Simulation summary

With BLYP, we obtain for PbFeO3 (Pm-3m) a magnetic moment of 0.7 μB/atom.
With PBE+rVV10L, we obtain for NiAs-type CrSb (P63/mmc) (+2% uniaxial strain along [11-20], other dimensions held) a magnetic moment of 1.4 μB/atom.
Calculations on PtNi2Cu (P-6m2) with WC yield a magnetic moment of 0.3 μB/atom.
Calculations on Fe7Mo (No. 229) (at the lattice parameters of Fe7Co) with LDA (VWN) yield a magnetic moment of 1.6 μB/atom.
Calculations on Fe5Ni3 (No. 5) (uniaxial strain ∥ [010]: -4.5%, transverse dimensions constant) with GGA-PBEsol yield a magnetic moment of 1.7 μB/atom. In the lab, unstrained Fe0.625Ni0.375 (alloy) shows a saturation moment per atom of 1.914 μB (2 K, mean moment, mainly fcc).
Calculations on CoFeNi (No. 156) ((0001) biaxial strain, ε_∥ = +1.5%, ε_⊥ = 0) with LDA yield a magnetic moment of 1.6 μB/atom. Experiment gives unstrained Fe0.3333Co0.3333Ni0.3333 (alloy, Fm-3m) a saturation moment per atom of 1.7 μB (5 K, SQUID magnetometry).
Calculations on a sheet of Ni2PClBr2 with GGA-PBEsol yield a magnetic moment of 0.2 μB/atom.
With LDA, we obtain for CrFePdPt (No. 25) a magnetic moment of 0.0 μB/atom.